Computed values

As measured, TeO2 (P41212) has a volume of 14.66 Å³/atom (diffraction).
Q: What does r²SCAN+rVV10 give for α-TeO2 [P41212]?
A: The volume is 14.6 Å³ per atom.

Q: What does r²SCAN give for Ga4Al12As15Te [I-43m]?
A: The volume is 23.2 Å³ per atom.

Q: What does HSE give for Be₉C₃N₂ [No. 71]?
A: The calculated band gap is 2.61 eV.

Q: What does r²SCAN give for Ti₂DyNaO₆ [No. 31] (remark: 4f moments left out)?
A: The magnetic moment is 0.00 μB per atom.

Q: What does GGA-PBEsol give for a (0001)-oriented surface of Zr₁₉Te₂₀ [No. 160]?
A: The surface energy is 0.14 J/m².

Q: What does HSE06, as a correction to r²SCAN+rVV10 give for a (0001)-oriented surface of cadmium hydroxide chloride [No. 164]?
A: The ionisation energy by HSE06 is 8.87 eV and the electron affinity by HSE06 at the most stable face is 5.36 eV.

Q: What does r²SCAN give for Hf₂Ba₂Si₃O₁₂ [No. 198]?
A: The magnetic moment is 0.00 μB per atom.

Q: What does r²SCAN+U give for CaYNiTaO6 [Pc]?
A: The magnetic moment is 0.00 μB per atom.

Task: estimate the r²SCAN+rVV10 result for ScBaSi [No. 129].
Answer: volume 28.9 Å³ per atom

Q: What does r²SCAN+rVV10 give for CaMgSeS [R3m]?
A: The volume is 21.5 Å³ per atom.

Q: What does HSE06 with spin-orbit coupling where it matters, over all directions give for calcite-type indium(III) borate?
A: The electron effective mass is 0.46 electron masses.

Q: What does r²SCAN+rVV10 give for MgBe3Te4 [I-42m]?
A: The volume is 24.9 Å³ per atom.

Q: What does GGA-PBEsol give for Nb₂CeC₃ [No. 164]?
A: The volume is 12.5 Å³ per atom.

Task: estimate the r²SCAN result for Mg₄Ba₃Si₄ [No. 71].
Answer: bulk modulus 46 GPa

Task: estimate the r²SCAN result for a (001)-oriented surface of AlNi₂Mg₂ [No. 139] (nonmagnetic calculation).
Answer: work function 3.43 eV

Task: estimate the r²SCAN result for Al₂OsY [No. 63].
Answer: shear modulus 35 GPa and Young's modulus 93 GPa

Task: estimate the the study of doping limits (r²SCAN, against HSE06's band edges) result for MgSrPF [No. 129].
Answer: p-type doping limit above the valence-band top 0.33 eV and n-type doping limit below the conduction-band bottom -0.13 eV

Task: estimate the GGA-PBEsol result for Au₁₇Zr₃₆C₁₈P [No. 187].
Answer: formation energy -0.73 eV per atom

Task: estimate the r²SCAN result for CsMg₂B₅F₂₀ [No. 12].
Answer: bulk modulus 23 GPa

Q: What does r²SCAN+rVV10 give for Al₃LiNaSbTe₄ [No. 1]?
A: The density is 3.97 g/cm³, the energy above competing phases is 58 meV/atom and the cohesive energy is 3.32 eV/atom.

Task: estimate the r²SCAN result for Nb₆Ta₆Cu₁₃O₃₆ [No. 12].
Answer: shear modulus 30 GPa and Young's modulus 79 GPa

Task: estimate the r²SCAN result for a (101)-oriented surface of SrLi₄O [No. 47].
Answer: surface energy 0.40 J/m²

Q: What does r²SCAN+rVV10 give for Mo₃Ni₂O₈ [No. 186]?
A: The formation energy is -1.86 eV per atom.

Q: What does r²SCAN+rVV10 give for Sr3Hg9TeS11 [P1]?
A: The magnetic moment is 0.00 μB per atom.